Calculated properties

| Crystal | Space group | Case | Method | Cell volume per atom [Å3/atom] | lab value |
|---|---|---|---|---|---|
| ZrTi$_{2}$O$_{5}$ | No. 14 | - | r²SCAN+U | 11.2 | - |
| BaCu$_{4}$N$_{2}$ | No. 2 | without spin polarization | r2SCAN | 15.2 | - |
| ZrMo$_{2}$O$_{7}$ | No. 2 | - | r²SCAN+rVV10 | 11.8 | - |
| Gd$_{3}$In$_{5}$O$_{12}$ | No. 164 | - | r2SCAN | 14.2 | - |
| Fe$_{4}$GeO$_{8}$ | No. 186 | - | r2SCAN | 10.6 | - |
| Ca$_{2}$AsI | No. 227 | - | HSE06 | 30.9 | Ca2AsI (R-3m): volume = 31.10 Å³/atom (diffraction) |
| L21 ScNi$_{2}$Sn | - | - | r2SCAN | 15.0 | volume = 15.10 Å³/atom (diffraction) |
| CdMn$_{3}$Ti$_{2}$O$_{8}$ | No. 17 | - | r²SCAN+U | 12.0 | - |
| Mg$_{2}$MoO$_{5}$ | No. 9 | - | r2SCAN | 11.1 | - |
| Cr3ZnB | Cmcm | - | r2SCAN | 11.3 | - |
| TeSO | No. 2 | without spin polarization | r²SCAN+rVV10 | 21.3 | - |
| Ti5Ta5N8 | P63/mmc | - | r2SCAN | 10.9 | - |
| NiAuTe | No. 9 | - | r²SCAN+rVV10 | 18.6 | - |
| Sc$_{3}$InSe$_{4}$ | No. 25 | - | r²SCAN+rVV10 | 23.3 | - |
| Tl$_{2}$HgS$_{4}$ | No. 82 | - | r²SCAN+rVV10 | 26.2 | - |
| NaBaPoBr | No. 129 | - | r2SCAN | 36.2 | - |